DFT results

## rock-salt CrN
PET-OMat (a learned potential that was trained on PBE), at its own relaxed structure and not DFT's results
volume per atom: 9 Å³ per atom
experimental value: volume 8.92 Å³/atom (diffraction)

## Na2SrGeS4 [R3c]
B3LYP results
calculated E_g: 4.0 eV
experimental value: optical gap 3.8 eV (at an unstated temperature, from the absorption edge)

## BaCuSF [P4/nmm], on the r2SCAN structure
r2SCANh results
calculated E_g (direct): 2.58 eV
experimental value: band gap 3.2 eV (298 K, bulk sample, undoped)

## CoCO3 [R-3c, no. 167]
PBE0, Reuss's bound, as under hydrostatic pressure results
bulk modulus: 123 GPa
experimental value: bulk modulus 125 GPa (calcite structure, powder, 300 K, high-pressure energy-dispersive XRD)

## AlB2-type MgB2
LAK results
c33: 284 GPa
c44: 80.4 GPa
c66: 203 GPa

## Mn2BiO5 [Pbam, no. 55]
revTPSS results
polycrystalline shear modulus G: 71.5 GPa
E_iso: 185 GPa
isotropic Poisson's ratio: 0.296
c11: 171 GPa
c12: 107 GPa
c13: 101 GPa

## inverse spinel In2MgS4 [Imma, no. 74]
r²SCAN results
a: 7.662 angstrom
unit cell dimension b: 7.579 angstrom
lattice parameter c: 10.729 angstrom

## B2 RhHf
rVV10 results
longitudinal sound velocity: 4.01 km/s
shear sound velocity: 1.39 km/s
Debye temperature: 171 K
experimental value: RhHf (phase not stated): Debye temperature 270 K (calorimetric, annealed 3 h at 1600 C)

## galena (PbS)
r2SCAN, corrected for spin-orbit coupling results
calculated E_g: 0.2 eV
experimental value: band gap 0.41 eV (cubic, 298 K)

## D024 ZrPd3 [P63/mmc]
revPBE+D3 results
a: 5.581 angstrom
lattice parameter c: 9.169 angstrom
experimental value: a = 5.61 Å (hP16)

## CuSr2O2Cl2 [I4/mmm, no. 139]
r2SCAN+D4, with HSE06's ε∞ results
low-frequency dielectric constant: 9
experimental value: static permittivity 8.3 (quoted experimental value)

## Li2SiO3 [Cmc21], on the r2SCAN structure
QSGW results
calculated E_g: 10.7 eV

## Hf3Ge2 [P4/mbm, no. 127]
HSE06+D3 results
formation enthalpy: -0.9 eV atom⁻¹

## Mn3B4 [Immm, no. 71]
r2SCAN+D4 results
formation enthalpy: -0.4 eV atom⁻¹
experimental value: formation enthalpy -236.4 kJ/mol (orthorhombic, 298 K)

## BiSeI [Pnma]
BLYP results
remark: it relaxed far from the starting structure
calculated E_g (direct): 1.62 eV
experimental value: BiSeI (Pnma): smallest direct gap 1.39 eV (film, room-temperature photoluminescence peak)

## AlTi3C2 [P63/mmc, no. 194]
vdW-DF-cx results
a: 3.058 angstrom
lattice parameter c: 18.534 angstrom
experimental value: a = 3.075, c = 18.567 Å (312 MAX phase, hexagonal, 300 K, powder XRD)

## HgBaS2 [Pmc21, no. 26]
B3LYP results
volume per atom: 30 Å³ per atom
experimental value: volume 27.86 Å³/atom (296 K, diffraction)

## Nb4GaS8 [F-43m, no. 216]
vdW-DF3-opt2 results
volume per atom: 19 Å³ per atom
experimental value: volume 19.15 Å³/atom (50 K, diffraction)

## pseudobrookite Ti2MgO5
revPBE+D3 results
formation enthalpy: -2.9 eV atom⁻¹
experimental value: formation enthalpy -2509 kJ/mol (298 K, NIST-JANAF thermochemical tables)

## TiAg2Cs2S4 [P42/mcm, no. 132]
LAK results
volume per atom: 29 Å³ per atom
experimental value: volume 27.35 Å³/atom (153 K, diffraction)

## ZnBi2B2O7 [Pba2, no. 32]
RPBE results
polycrystalline shear modulus G: 40.4 GPa
E_iso: 102 GPa
isotropic Poisson's ratio: 0.263
c11: 134 GPa
c12: 38.1 GPa
c13: 45.8 GPa

## B2 NiTi [Pm-3m, no. 221]
revTPSS results
m_spin(Ti): 0.00 μ_B
m_spin(Ni): 0.00 μ_B

## hexagonal Pd2Si
PBE results
lattice parameter c: 3.528 angstrom
experimental value: a = 6.49, c = 3.45 Å (C22 type)

## 1:2 ordered perovskite Ta2MgBa3O9, structure relaxed at the r²SCAN level
r2SCANh results
calculated E_g (direct): 4.89 eV